Computed values

[r²SCANh] spinel ZFO (Fd-3m, no. 227), after r2SCAN+U structural relaxation: calculated min. direct gap = 2.31 eV [experimental value: smallest direct gap = 2.33 eV (spinel, ceramic, optical, partially inverted spinel, diffuse reflectance)]
[HSE06 with spin-orbit coupling] potassium trihydrogen selenite (Pbcn, no. 60), r2SCAN+rVV10 optimized structure: calculated min. direct gap = 6.07 eV [experimental value: optical gap = 4.9 eV (single crystal, 298 K, approximate value, optical absorption edge)]
[LDA] manganese(II) orthosilicate (Pnma, no. 62): calculated min. direct gap = 0.91 eV
[r²SCAN0] Cs2Ag2TiS4 (P4_2/mcm, no. 132), r2SCAN+rVV10 optimized structure: calculated min. direct gap = 3.78 eV
[r²SCAN] SrSeO4 (P21/c): calculated min. direct gap = 4.63 eV
[QSGW with the vertex] perovskite barium zirconium sulfide (Pnma, no. 62), r2SCAN+rVV10 optimized structure: calculated min. direct gap = 2.20 eV [experimental value: band gap = 1.81 eV (distorted perovskite, ceramic, 300 K, photoluminescence)]
[optB86b-vdW] antimony telluroiodide (C2/m, no. 12): calculated min. direct gap = 1.02 eV
[B3LYP] NaOsO3 (Pnma): calculated min. direct gap = 1.97 eV [experimental value: band gap = 0.1 eV (extrapolated to 0 K, by optical conductivity)]
[r²SCANh] BST50 (Fm-3m, no. 225): calculated min. direct gap = 3.05 eV [experimental value: BaSrTi2O6 (alloy, Pm-3m): smallest direct gap = 3.96 eV (film, optical transmittance)]
[an optimally tuned hybrid with spin-orbit coupling] rhombohedral silver tantalate (R3c, no. 161), at the r2SCAN geometry: calculated min. direct gap = 4.66 eV
[B3LYP] Na2CdSnS4 (C2), on the r2SCAN+rVV10 structure: calculated min. direct gap = 3.24 eV
[HSE06] scandium(III) chloride (R-3, no. 148): calculated min. direct gap = 5.53 eV
[HSE06] perovskite gadolinium scandate: calculated min. direct gap = 6.22 eV
[HSE06+D3] NaCl-type sodium hydride: calculated min. direct gap = 6.04 eV
[PBE0] La10OSe14 (I4_1/acd, no. 142), r2SCAN+rVV10 optimized structure: calculated min. direct gap = 3.00 eV
[HSE06+D3] Ba3Ho2P4S16 (Pbcn, no. 60) (remark: 4f levels left out): calculated min. direct gap = 3.37 eV
[B3LYP] B20 RuGe (P213): calculated min. direct gap = 1.02 eV [experimental value: band gap = 0.15 eV (B20 cubic, ceramic, electrical resistivity)]
[PBEsol-1/2] K2AgVS4 (Fddd, no. 70), r2SCAN+rVV10 optimized structure: calculated min. direct gap = 1.89 eV
[optB88-vdW] NaBa2Cu3S5 (C2/m): calculated min. direct gap = 0.76 eV
[HSE06] bismuth zinc oxyborate (Pba2, no. 32): calculated min. direct gap = 3.98 eV
[LDA] half-Heusler HfCoSb (F-43m): calculated min. direct gap = 1.93 eV
[HISS] sillenite-type Bi12TiO20, at the r2SCAN geometry: calculated min. direct gap = 4.47 eV
[HSE06] karrooite (magnesium dititanate): calculated min. direct gap = 4.59 eV [experimental value: band gap = 3.4 eV (pseudobrookite)]
[HSE06+D3] inyoite (CaB3O3(OH)5·4H2O): calculated min. direct gap = 6.97 eV